DFT results

formula; symmetry; system; theory; remark; result; observed
tetragonal IrTaO4; I41md, No. 109; -; DFT-PBEsol; without LO-TO splitting; highest optical phonon frequency at Γ 848 cm-1; -
tetragonal FeIr2Rh; I-4m2, No. 119; external pressure of 6 GPa; HISS; -; theoretical electronic band gap 0.00 eV; -
tetragonal lanthanum orthoniobate; -; -; r2SCAN+SOC; -; atomic volume 14.2 Å³ per atom; LaNbO4 (C2/c): volume 13.85 Å³/atom (diffraction)
orthorhombic ZrSi2CGe2; Imm2, No. 44; +3% isotropic strain within the (100) plane; DFT-r2SCAN; -; atomic volume 19.6 Å³ per atom; -
GdTeSe2O; P4/nmm; -; SevenNet-l3i5 (machine-learned potential); -; bulk modulus B_0 59 GPa; -
tetragonal Sc3CuNi2; P4/mmm, No. 123; -; DFT-HSE06; -; electronic density of states near the Fermi level (within about 0.2 eV) 0.516 states/eV per atom; -
orthorhombic AlHI; Immm, No. 71; in the unit cell of InHI; DFT-PBEsol; -; "direction-averaged optical dielectric constant 7.356; orientationally averaged refractive index in the long-wavelength limit 2.712"; -
moganite (silicon dioxide); -; +1.5% isotropic strain within the (100) plane; DFT-PBEsol; without LO-TO splitting; highest optical phonon frequency at Γ 1174 cm-1; unstrained SiO2 (rutile (stishovite), P42/mnm): highest zone-centre phonon 967 cm⁻¹ (Raman scattering)
KScPo2; P63/mmc; -; DFT-HSE06; -; theoretical electronic band gap 1.37 eV; -
CaAl2Si2-type BaMg2As2; -; -; DFT-HSE06; -; theoretical electronic band gap 1.69 eV; -
WC-type niobium mononitride; P-6m2, No. 187; uniaxially strained by -2% along [11-20]; PET-OMat-S (machine-learned potential); without LO-TO splitting; highest optical phonon frequency at Γ 541 cm-1; -
AgSr2Br5; C2/c; -; DFT-PBEsol; -; bulk modulus B_0 33 GPa; -